First-principles data

At the SevenNet-l3i5 (machine-learned potential) level, RhAuCuZn [Pmmm, orthorhombic] shows a min. optical phonon freq. at Γ (imag. as negative) of 77.13 1/cm. At the rVV10 level, SiGeO₄ [I4₁/a, tetragonal] shows a min. optical phonon freq. at Γ (imag. as negative) of 85.67 1/cm. At the SevenNet-l3i5 (machine-learned potential) level, Nb2TiSiC4 [P3m1] (+2.4% uniaxial strain along [11-20]) shows a min. optical phonon freq. at Γ (imag. as negative) of 87.11 1/cm. According to PET-OMat-S (machine-learned potential), VB [Pnma, orthorhombic] has a min. optical phonon freq. at Γ (imag. as negative) of 271.4 1/cm. According to r2SCAN meta-GGA, MgCu₂SnSeTe₃ [Cm, monoclinic] has a min. optical phonon freq. at Γ (imag. as negative) of 50.73 1/cm. According to HSE06 hybrid DFT, NiAu₃ [P4/mmm, tetragonal] has a min. optical phonon freq. at Γ (imag. as negative) of 77.47 1/cm. According to DFT (PBEsol), α-TeO₂ (-3% biaxial strain in the (110) plane) has a min. optical phonon freq. at Γ (imag. as negative) of 65.52 1/cm, an average electronic part of the relative permittivity of 6.448 and a directionally averaged long-wavelength refractive index of 2.539. As measured, unstrained TeO2 (P41212) has a refractive index of 2.35. As measured, unstrained TeO2 (alpha, tetragonal paratellurite, P41212) has an electronic permittivity of 5.38 (single crystal, along c, 300 K, FT-IR reflectance). According to r2SCAN+D3(BJ), Al₅P₃Sb₂ [R3m, rhombohedral] has a min. optical phonon freq. at Γ (imag. as negative) of 43.91 1/cm. According to DFT (PBEsol), Au2InAlS2Se2 [P1] has a min. optical phonon freq. at Γ (imag. as negative) of 35.21 1/cm. At the MACE-MPA-0+D3(BJ) (machine-learned potential) level, H [I4/mmm, tetragonal] (at 1 GPa) shows a min. optical phonon freq. at Γ (imag. as negative) of 223.8 1/cm. At the r2SCAN+D3(BJ) level, VMoS4 [Amm2] shows a min. optical phonon freq. at Γ (imag. as negative) of 172.4 1/cm. At the HSEsol level, YTa₂Rh₃ [P4/mmm, tetragonal] shows a min. optical phonon freq. at Γ (imag. as negative) of 58.49 1/cm. According to DFT (PBEsol), Cs4Li4PoTe3 [I4mm] has a min. optical phonon freq. at Γ (imag. as negative) of 46.31 1/cm. At the LDA+U level, BaSrZnTeO₆ [F4̄3m, cubic] shows a min. optical phonon freq. at Γ (imag. as negative) of -102.0 1/cm and a birefringence n_∥ − n_⊥ relative to the optic axis of 0.000. According to optB88-vdW, Hf2PTe2 [R-3m] (on the lattice of Hf2PSe2) has a min. optical phonon freq. at Γ (imag. as negative) of 79.89 1/cm. According to SevenNet-0 (machine-learned potential), CaY₂AlO [P4/mmm, tetragonal] has a min. optical phonon freq. at Γ (imag. as negative) of -107.5 1/cm. According to PET-OMat-S (machine-learned potential), NaSrP [R-3m] has a min. optical phonon freq. at Γ (imag. as negative) of 78.75 1/cm, a mean phonon thermal conductivity κ_ph at a temperature of 300 K of 2.243 W/(m·K), a lattice thermal conductivity κ_⊥ (normal to c) at 300 K of 2.477 W/(m·K), a lattice contribution to the c-axis thermal conductivity at 300 K of 1.775 W/(m·K) and an average κ_L at 300 K (isotopically pure) of 2.245 W/(m·K). According to DFT-LDA, LiInTe2 [P-3m1] (+0.75% uniaxial strain along [11-20]) has a min. optical phonon freq. at Γ (imag. as negative) of 89.46 1/cm. At the r2SCAN meta-GGA level, LaY₂Cu [P4mm, tetragonal] shows a min. optical phonon freq. at Γ (imag. as negative) of 66.07 1/cm. At the MACE-MPA-0 (machine-learned potential) level, BaNiZnF6 [P312] shows a min. optical phonon freq. at Γ (imag. as negative) of 77.47 1/cm. According to vdW-DF2, TlGeSbBr6 [P312] (remark: doubtful: it relaxed to a cell whose proportions differ from the given one's by over 8%) has a min. optical phonon freq. at Γ (imag. as negative) of -25.36 1/cm. According to HSE06 hybrid DFT, LaMnGa [P4/nmm, tetragonal] (remark: not the ground state; doubtful) has a min. optical phonon freq. at Γ (imag. as negative) of 90.05 1/cm. At the PET-OMat-S (machine-learned potential) level, Sr4CaTe5 [I4/mmm] shows a min. optical phonon freq. at Γ (imag. as negative) of 30.72 1/cm. According to DFT (PBEsol), MgHgZn3S5 [R3m] has a min. optical phonon freq. at Γ (imag. as negative) of 27.10 1/cm.